Calculations on 8H-zinc sulfide (pressure: 6 GPa) with DFT-PBEsol yield a hole mass (harmonic mean over directions) of 0.402 m_e. Experimentally, ZnS (phase not stated) at ambient pressure has a hole mass of 0.58 m_e (300 K, zincblende and wurtzite not distinguished). Calculations on CaGa₄O₇ (C2/c, No. 15) (ε_[001] = -3%, uniaxial) with PBE+D3 yield a calculated smallest direct gap of 2.383 eV. Calculations on rock-salt sodium chloride with DFT (LDA) yield a volume of 21 Å³/atom. When it is measured, the volume is 22.43 Å³/atom (diffraction). With B3LYP, we obtain for Sc2AlGaN4 (Cm) a calculated band gap of 2.6 eV. Calculations on AgAs₂ (I4/mmm, No. 139) with MACE-MPA-0 (machine-learned potential) yield a volume of 22 Å³/atom. Calculations on Zr₅HfCN₅ (P3m1, No. 156) (ε_[1-100] = -1.5%, uniaxial) with AM05 yield a density of states within about 0.4 eV of the Fermi level of 0.289 states/eV per atom. With DFT-PBEsol, we obtain for strontium titanate (R3m, No. 160) a hole mass (harmonic mean over directions) of 1.108 m_e. With GLLB-SC, we obtain for ScGe2SbSe5 (P3m1) (+3% uniaxial strain along [1-100], other dimensions held) a calculated band gap of 1.1 eV. With GFN1-xTB (tight binding), we obtain for ordered Ge₀.₇₅Si₀.₂₅ (P3m1, No. 156) (under biaxial strain of -0.75% in the (0001) plane) an energy relative to the unstrained cell of 1.375 meV/atom and a mean in-plane stress, positive in tension of -1.226 GPa. Calculations on AgAlO2 (P63/mmc) (+4.5% biaxial strain in the (0001) plane) with DFT-PBEsol yield an energy relative to the unstrained cell of 43.96 meV/atom and a mean in-plane stress, positive in tension of 13.29 GPa. Calculations on NdAlGe (I4₁md, No. 109) (under biaxial strain of +2.4% in the (001) plane) with DFT (LDA) yield a volume of 22 Å³/atom. With DFT-PBE, we obtain for HgPtAs (P4/nmm, No. 129) (pressure: 1.5 GPa) (remark: doubtful) a density of states within about 0.2 eV of the Fermi level of 0.463 states/eV per atom. Calculations on Fe₂Pt₃Pd₃ (P4mm, No. 99) with MACE-MPA-0 (machine-learned potential) yield a bulk modulus of 206 GPa. Calculations on AlB₇P₈ (Fmm2, No. 42) with HSE06@PBE yield a calculated smallest direct gap of 1.255 eV. Calculations on KTlCl2 (P-3m1) (on the lattice of KTlBr2) with PW91 (remark: doubtful) yield a hole mass (harmonic mean over directions) of 1.652 m_e. With DFT-PBEsol, we obtain for Al3As2Sb (Cm) (+1% biaxial strain in the (001) plane) a volume of 25 Å³/atom.